First-principles data

Task: estimate the DFT-HSE06 result for Sr3AsFBr2 (No. 123) (remark: without LO-TO splitting).
Answer: top zone-centre optical mode 193 cm^-1

Q: What does DFT-r2SCAN give for Na2PdO2 (No. 166)?
A: The mass density is 3.780 g cm⁻³, the mean NN distance is 2.237 Å, the lattice parameter a is 3.390 Å, the lattice parameter c is 24.42 Å and the average nearest-neighbor distance at the 6-coordinate Pd site is 2.185 Å.
Experimentally, Na2PdO2 (orthorhombic) has a density of 4.6 g/cm³ (X-ray density, X-ray diffraction).

Task: estimate the DFT-PBEsol result for LaTe2 (No. 59).
Answer: G_Hill 30.50 GPa, isotropic Young's modulus in the Voigt–Reuss–Hill (VRH) scheme 78.14 GPa, maximum phonon frequency at Γ (simulation cell) 154.4 cm^-1, polycrystalline Poisson's ratio ν (Hill average) 0.281, polycrystalline longitudinal elastic wave velocity vl 3.752 km s⁻¹ and vt (polycrystal) 2.071 km s⁻¹

Q: What does DFT-PBEsol give for LaInAl3 (No. 107)?
A: The E_f is -0.31 eV/atom.

Q: What does DFT-r2SCAN give for Nb3W (No. 223) (+3.38% [001]/[110] shear strain)?
A: The min. optical phonon freq. at Γ (imag. as negative) is 94.84 cm^-1.

Q: What does DFT-r2SCAN give for Hf3TiPd2 (No. 99)?
A: The volume per atom is 18.4 Å^3/atom.

Task: estimate the r2SCAN+rVV10 result for RuCuAl (Fmmm).
Answer: DOS within ~0.2 eV of EF 0.490 states/eV per atom

Q: What does rVV10 give for LaThSe4Cl4 (No. 5)?
A: The E_f is -1.70 eV/atom.

Q: What does DFT-PBEsol give for hcp Ba (initial space group Cmcm)?
A: The bulk elastic modulus is 8 GPa.
In experiments on Ba (Im-3m), the bulk modulus is 10 GPa.

Q: What does r2SCAN-L give for ZnTa3B8 (P6/mmm)?
A: The DOS within ~0.4 eV of EF is 0.249 states/eV per atom.

Q: What does DFT-r2SCAN give for PbZnO2 (Pnma) (at 8 GPa)?
A: The min. optical phonon freq. at Γ (imag. as negative) is 34.83 cm^-1, the mean high-frequency relative permittivity is 6.371 and the n_avg (long-wavelength limit, mean over directions) is 2.524.

Task: estimate the PET-OMat-S+D3(BJ) (machine-learned potential) result for In3AlP2Sb2 (No. 25).
Answer: min. optical phonon freq. at Γ (imag. as negative) 34.08 cm^-1